Calculated properties

Formula	Symmetry	Case	Theory	Remark	Calculated band-gap energy [eV]	experiment
ordered Sn0.2Si0.8	#12	-	SCAN	-	0.47	-
NaCrTiS4	Cm	at 5 GPa	TPSSh	-	0.84	-
BaIrNiCu	#160	-	HSE12+SOC	-	0.00	-
CuHgInTe3	P1	-	DFT-PBEsol	-	0.00	-
NbRu2Cu	#123	-	PBEsol+SOC	-	0.00	-
Na2Al2S3Te	C2	-	Hartree-Fock+SOC	-	9.97	-
Cs3PS3	#160	-	evGW0@r2SCAN	-	4.22	-
In3Ga3AlAs7	R3m	-	DFT-HSE06	-	0.66	-
ScAgSe2	P-3m1	at 3 GPa	PBE0	-	1.85	-
TiNiSi2	Pmn21	-	DFT-HSE06	-	0.00	-
half-Heusler ZrIrSb	-	-	DFT-HSE06	-	2.13	optical gap = 1.9 eV (diffuse reflectance)
TiMoN	#129	-	HISS	-	0.00	-
CsOsF6	R-3m	+3.6% shear strain between [1-100] and [11-20]	DFT-PBEsol	-	1.25	-
Ga3Al2N4P	#160	+0.5% (10-10) biaxial strain	DFT-HSE06	-	0.00	-
YMn2Pb2	I4/mmm	-	HISS	not the ground state	0.00	-
ZrSeHI	#8	-	DFT (LDA)	-	1.44	-
Rb3AlGa2Bi3H3	#146	-	HISS+SOC	-	0.29	-
Ta2Se5	#15	-	DFT-HSE06	-	0.43	-
Ge2CN4	#41	-	DFT-r2SCAN	-	4.06	-
pseudocubic Si3P4	P-43m	-	DFT-PBEsol	doubtful: the gap is so narrow that the bands may be crossed or inverted	0.14	-
rutile-type RuO2	-	uniaxially strained by +0.5% along [100]	DFT-r2SCAN	-	0.00	unstrained RuO2 (P42/mnm): band gap = 0 eV (a metal, no gap)
chalcopyrite CuInS2	I-42d	at 3 GPa	DFT-HSE06	-	1.33	CuInS2 (I-42d) at ambient pressure: band gap = 1.5 eV (optical absorption and thermoreflectance)
YInO3	#62	-	DFT-HSE06	-	4.30	YInO3 (P63cm): band gap = 3.8 eV (powder, diffuse reflectance edge)
Pd3Ga	Pm-3m	-	DFT (LDA)	-	0.00	-